{"compound": "SrLa2B15H2", "space_group": "I4/mmm", "system": "wavelength: 633, thickness: 10", "method": "DFT (PBEsol)", "CIE a*": -8, "b*": -4, "CIELAB chroma C*ab": 9, "flat-surface solar absorptance [%]": 54, "visible light transmittance of a film 10 nm thick [%]": 60, "width of the photon-energy interval showing hyperbolic behaviour [eV]": 0.26}
{"compound": "BaNi2Ge", "space_group": "P6_3/mmc", "method": "r2SCAN meta-GGA", "D_calc [g/cm^3]": 6.62, "formation energy ΔEcp relative to the most competing phases [meV per atom]": 40, "cohesive energy [eV/atom]": 4.18, "total DOS at the Fermi energy [per eV per atom]": 0.72}
{"compound": "NaTl2AgMo9Se11", "space_group": "P-1", "method": "HSE06 hybrid DFT", "computed smallest direct band-gap energy Eg,dir [eV]": 1.52, "D_calc [g/cm^3]": 6.99, "formation energy ΔEcp relative to the most competing phases [meV per atom]": 4}
{"compound": "MgMo2N3", "space_group": "P6_3/mmc", "method": "r2SCAN meta-GGA", "mean atomic volume [A^3/atom]": 9.9}
{"compound": "ilmenite-type LiTaO3", "method": "PBE0", "computed smallest direct band-gap energy Eg,dir [eV]": 6.96, "bandgap calculated with spin–orbit coupling (SOC) [eV]": 6.92, "D_calc [g/cm^3]": 6.97, "formation energy ΔEcp relative to the most competing phases [meV per atom]": 48, "experimental value": "LiTaO3 (R3c): smallest direct gap 4.9 eV (298 K), band gap 4.8 eV (powder, UV-vis diffuse reflectance); LiTaO3 (trigonal, R3c): density 7.45 g/cm³ (single crystal, 298 K)"}
{"compound": "HfSeS", "space_group": "R3m", "system": "(0001) surface", "method": "r2SCAN+rVV10", "γ_surf [J m⁻²]": 0.14}
{"compound": "PdTi4N3", "space_group": "P6_3/mmc", "method": "r2SCAN meta-GGA", "D_calc [g/cm^3]": 6.36, "cohesive energy [eV/atom]": 6.25, "total DOS at the Fermi energy [per eV per atom]": 0.602}
{"compound": "GeTe2", "space_group": "I-42d", "method": "Boltzmann transport at a constant relaxation time (r2SCAN's bands fitted to HSE06's, with spin-orbit coupling)", "inertial (conductivity) effective mass at 10²¹ holes/cm³ and 600 K [m_0]": 0.76, "Seebeck coefficient at 600 K and a hole concentration of 10²¹ cm⁻³ in the constant relaxation time approximation [μV/K]": 73, "n-type power factor anisotropy at 600 K (best-axis peak over worst-axis value at the same doping)": 1.0, "best-to-worst-axis S²σ ratio at 600 K, at the hole concentration that maximizes the best-axis S²σ": 1.3, "electron complexity factor at 600 K and n = 10²¹ cm⁻³": 1.4, "hole complexity factor at 600 K and p = 10²¹ cm⁻³": 2.2}